Simulation summary

[PBE] Sn2Si6CGe7 (space group P3m1, no. 156): density of states N(E) averaged over approximately EF ± 0.4 eV = 0.136 states/eV per atom
[GFN1-xTB (tight binding)] ReW3S8 (space group P-6m2, no. 187) (remark: doubtful: it relaxed to a cell whose proportions differ from the given one's by over 8%): density of states N(E) averaged over approximately EF ± 0.4 eV = 0.196 states/eV per atom
[r²SCAN] AuAgGa4 (space group Pmn21): density of states N(E) averaged over approximately EF ± 0.4 eV = 0.305 states/eV per atom
[LDA] Cu2Co2PtIr (space group P3m1, no. 156), +0.5% uniaxial strain along [0001]: density of states N(E) averaged over approximately EF ± 0.4 eV = 1.047 states/eV per atom, spin polarization near the Fermi level = -42.15 %, largest local spin magnetic moment μ_spin = 1.684 Bohr magnetons
[PBE] NiCo5Fe6 (space group Pmmm, no. 47), +1.6% uniaxial strain along [010]: density of states N(E) averaged over approximately EF ± 0.4 eV = 0.843 states/eV per atom, spin polarization near the Fermi level = -62.89 %, largest local spin magnetic moment μ_spin = 2.807 Bohr magnetons, elastic strain energy = 1.065 meV per atom, axial stress under uniaxial loading (tensile positive) = 1.676 GPa
[LDA (VWN)] Hf3ZrTi2N6 (space group P-1), +1.6% biaxial strain in the (001) plane: density of states N(E) averaged over approximately EF ± 0.4 eV = 0.379 states/eV per atom
[PBE] Cu3LaBa2O7 (space group Pmmm, no. 47), -1.5% biaxial strain in the (001) plane (remark: doubtful): density of states N(E) averaged over approximately EF ± 0.4 eV = 0.344 states/eV per atom
[PBE] Sn7C4Ge3 (space group R3m), at 3 GPa: density of states N(E) averaged over approximately EF ± 0.4 eV = 0.303 states/eV per atom
[SCAN] TiHf2NbO8 (space group P2) (remark: doubtful: the average over energy may be far from the value at the Fermi level itself, and can even change the other way): density of states N(E) averaged over approximately EF ± 0.4 eV = 0.228 states/eV per atom, spin polarization near the Fermi level = 82.10 %
[LDA+SOC] MoRe3S4Te4 (space group R3m), +3% biaxial strain in the (0001) plane: density of states N(E) averaged over approximately EF ± 0.4 eV = 0.268 states/eV per atom
[PBE] orthorhombic CoMnSi, +1.5% shear strain between [010] and [100]: density of states N(E) averaged over approximately EF ± 0.4 eV = 0.650 states/eV per atom, spin polarization near the Fermi level = -24.76 %, largest local spin magnetic moment μ_spin = 2.931 Bohr magnetons, elastic strain energy = 0.934 meV per atom, shear stress τ = 1.660 GPa; vs experiment: unstrained CoMnSi (Pnma): ordered moment 2.6 μB (for Mn, at 4.2 K, by neutron diffraction)
[r²SCAN] Sn4Ge9Pb3 (space group P3m1, no. 156): density of states N(E) averaged over approximately EF ± 0.4 eV = 0.176 states/eV per atom
[WC] SnGe3 (space group C2/m, no. 12): density of states N(E) averaged over approximately EF ± 0.4 eV = 0.084 states/eV per atom
[PBEsol] Si2CGe (space group P3m1, no. 156), +1% biaxial strain in the (0001) plane: density of states N(E) averaged over approximately EF ± 0.4 eV = 0.219 states/eV per atom, elastic strain energy = 1.254 meV per atom, mean in-plane stress σ∥ (positive = tensile) = 1.393 GPa
[r2SCAN+D3(BJ)] Sn4Cu9Ag3 (space group Pm, no. 6), +4.5% uniaxial strain along [001]: density of states N(E) averaged over approximately EF ± 0.4 eV = 0.259 states/eV per atom
[r²SCAN] Nb2ZrHfS8 (space group C2/m, no. 12): density of states N(E) averaged over approximately EF ± 0.4 eV = 0.372 states/eV per atom
[r²SCAN] MnP-type FeP (space group Pnma, no. 62) (remark: doubtful: the average over energy may be far from the value at the Fermi level itself, and can even change the other way): density of states N(E) averaged over approximately EF ± 0.4 eV = 0.168 states/eV per atom
[LDA] Nb2TiSnS8 (space group P3m1, no. 156), on the lattice of SnZrNb2S8: density of states N(E) averaged over approximately EF ± 0.4 eV = 0.396 states/eV per atom
[PBE] SnZnFe4W2 (space group R-3m, no. 166), spins alternating (10-10) planes: density of states N(E) averaged over approximately EF ± 0.4 eV = 0.629 states/eV per atom, largest local spin magnetic moment μ_spin = 1.060 Bohr magnetons, ΔE relative to the FM-initialized calculation = 7.40 meV per Fe atom
[PBEsol] Zr5W3Si6Ge2 (space group Pmm2, no. 25): density of states N(E) averaged over approximately EF ± 0.4 eV = 0.487 states/eV per atom
[LDA] Ti3NbSi8 (space group Cm): density of states N(E) averaged over approximately EF ± 0.4 eV = 0.355 states/eV per atom
[PBE] VNaS2 (space group C2/m, no. 12), +3% biaxial strain in the (001) plane (remark: doubtful): density of states N(E) averaged over approximately EF ± 0.4 eV = 0.717 states/eV per atom
[PW91] Ta5P6 (space group P63/mcm, no. 193): density of states N(E) averaged over approximately EF ± 0.4 eV = 0.419 states/eV per atom
[PBEsol] Zr4HfS10 (space group R-3m, no. 166): density of states N(E) averaged over approximately EF ± 0.4 eV = 0.248 states/eV per atom